Simulation summary

formula & space group & system & functional & result & observed \\
\hline
MgO & P42/mnm & on the lattice of ZnO & GGA-PBEsol & Hill-averaged shear modulus G$_{H}$ 31.06 GPa; aggregate Young's modulus Y (VRH) 85.66 GPa; C$_{11}$ 123.2 GPa; C$_{12}$ 108.6 GPa; C$_{13}$ 104.4 GPa & unstrained MgO (Fm-3m): shear modulus 131 GPa; unstrained MgO (rock-salt, Fm-3m): Young's modulus 300 GPa \\
AsGa$_{7}$Sb$_{6}$ & #160 & - & PET-OMAD-S (machine-learned potential) & Hill-averaged shear modulus G$_{H}$ 27.08 GPa; aggregate Young's modulus Y (VRH) 68.80 GPa; C$_{11}$ 91.18 GPa; C$_{12}$ 31.79 GPa; C$_{13}$ 26.23 GPa; C$_{33}$ 98.64 GPa & - \\
AlInO$_{3}$ & #221 & - & MACE-MPA-0 (machine-learned potential) & Hill-averaged shear modulus G$_{H}$ 76.20 GPa; aggregate Young's modulus Y (VRH) 194.7 GPa; C$_{11}$ 238.7 GPa; C$_{12}$ 99.78 GPa; C$_{44}$ 81.04 GPa; VRH Poisson's ratio 0.278 & - \\
Hg$_{2}$STe & #156 & - & SevenNet-0 (machine-learned potential) & Hill-averaged shear modulus G$_{H}$ 5.67 GPa; aggregate Young's modulus Y (VRH) 16.18 GPa; C$_{11}$ 43.44 GPa; C$_{12}$ 33.27 GPa; C$_{13}$ 30.06 GPa; C$_{33}$ 56.79 GPa & - \\
Mn$_{2}$NiSe$_{4}$ & #227 & - & SevenNet-l3i5 (machine-learned potential) & Hill-averaged shear modulus G$_{H}$ 28.07 GPa; aggregate Young's modulus Y (VRH) 55.58 GPa; C$_{11}$ 54.03 GPa; C$_{12}$ 0.22 GPa; C$_{44}$ 28.88 GPa & - \\
rock-salt InN & Fm-3m & on the lattice of ZrN & GGA-PBEsol & Hill-averaged shear modulus G$_{H}$ 129.6 GPa; aggregate Young's modulus Y (VRH) 329.1 GPa; C$_{11}$ 407.0 GPa; C$_{12}$ 153.7 GPa; C$_{44}$ 131.6 GPa & - \\
Al$_{10}$NiW & #149 & - & PET-OMat-S (machine-learned potential) & Hill-averaged shear modulus G$_{H}$ 48.99 GPa; aggregate Young's modulus Y (VRH) 128.1 GPa; C$_{11}$ 178.5 GPa; C$_{12}$ 74.03 GPa; C$_{13}$ 71.09 GPa; C$_{33}$ 208.8 GPa & - \\
Cr2WTa3C6 & P3 & - & SevenNet-0 (machine-learned potential) & Hill-averaged shear modulus G$_{H}$ 36.25 GPa; aggregate Young's modulus Y (VRH) 103.5 GPa; C$_{11}$ 267.5 GPa; C$_{12}$ 231.0 GPa; C$_{13}$ 194.7 GPa; C$_{33}$ 390.1 GPa & - \\
L12 Pd$_{3}$Ti & #221 & - & GGA-PBE & Hill-averaged shear modulus G$_{H}$ 89.29 GPa; aggregate Young's modulus Y (VRH) 229.9 GPa; C$_{11}$ 266.7 GPa; C$_{12}$ 137.1 GPa; C$_{44}$ 110.7 GPa; direction-averaged ω$_{p}$ 2.572 eV & - \\
Nb3VO8 & P2/m & - & SevenNet-0 (machine-learned potential) & Hill-averaged shear modulus G$_{H}$ 49.69 GPa; aggregate Young's modulus Y (VRH) 134.1 GPa & - \\
Hg$_{7}$MgS$_{6}$Se$_{2}$ & #156 & - & PET-MAD-S 1.6 (machine-learned potential) & Hill-averaged shear modulus G$_{H}$ 13.63 GPa; aggregate Young's modulus Y (VRH) 37.63 GPa; C$_{11}$ 71.91 GPa; C$_{12}$ 46.74 GPa; C$_{13}$ 37.66 GPa; C$_{33}$ 82.06 GPa & - \\
GaSSeTl & #187 & - & PET-OMat-S+D3(BJ) (machine-learned potential) & Hill-averaged shear modulus G$_{H}$ 14.26 GPa; aggregate Young's modulus Y (VRH) 36.71 GPa; C$_{11}$ 70.13 GPa; C$_{12}$ 21.68 GPa; C$_{13}$ 13.50 GPa; C$_{33}$ 36.61 GPa & - \\